With r²SCAN, we obtain for Al1 La1 O6 Sc2 [R3, rhombohedral] (keeping the Sc2InAlO6 lattice) (remark: doubtful) an effective mass of electrons of 2.55 m_0. With GGA-PBEsol, we obtain for BeCdHgSe3 [P3m1] (remark: doubtful: the gap is so narrow that the bands may be inverted) an effective mass of electrons of 0.04 m_0. With DFT-LDA, we obtain for β-bismuth(I) iodide (under uniaxial strain of +0.5% in the [100] direction) an effective mass of electrons of 0.16 m_0. In experiments on BiI (C2/m), the electron mass is 0.15 m_e (2.6e+18 carriers per cm³, in the basal plane, Shubnikov-de Haas cyclotron mass). With PBEsol+U, we obtain for Al1 Cu2 In1 O4 [P2/m, monoclinic] (biaxial ε_∥ = -2.4%, (001) plane) an effective mass of electrons of 0.45 m_0. With r²SCAN, we obtain for Ag2 F6 Li1 Sc1 [Fm-3m, cubic] (pressure: 6 GPa) an effective mass of electrons of 0.48 m_0. With GGA-PBEsol, we obtain for CdMgSSe [P3m1] (+1.5% biaxial strain in the (11-20) plane, other dimensions held) an effective mass of electrons of 0.15 m_0. With GFN1-xTB (tight binding), we obtain for C6 Si5 Sn1 [R3, rhombohedral] (biaxial ε_∥ = -0.8%, (0001) plane) an effective mass of electrons of 0.62 m_0. Calculations on In1 O3 Sc1 [Cm, monoclinic] with DFT-LDA yield an effective mass of electrons of 0.38 m_0. Calculations on rocksalt lithium chloride (pressure: 4.5 GPa) with GLLB-SC yield an effective mass of electrons of 0.46 m_0. With GGA-PBE, we obtain for ordered Ga0.5Al0.5N [P3m1, trigonal] (biaxial ε_∥ = -1%, (0001) plane) an effective mass of electrons of 0.28 m_0. Calculations on Ge1 O8 Ti3 [Cm, monoclinic] with revPBE (remark: doubtful) yield an effective mass of electrons of 0.87 m_0. Calculations on LiO3Cl [P21/m] with TPSS yield an effective mass of electrons of 3.60 m_0. Calculations on LiBF4 [Cmcm] with PBEsol+U (remark: doubtful: it relaxed to a cell whose proportions differ from the given one's by over 8%) yield an effective mass of electrons of 0.70 m_0. Calculations on HfZr2TiO8 [R-3m] with GGA-PBEsol yield an effective mass of electrons of 2.10 m_0. Calculations on Li4Hg2SiGeO8 [Pm] with GGA-PBEsol yield an effective mass of electrons of 0.34 m_0. With mBJ, we obtain for K1 Nb1 S3 [R3m, rhombohedral] an effective mass of electrons of 0.48 m_0.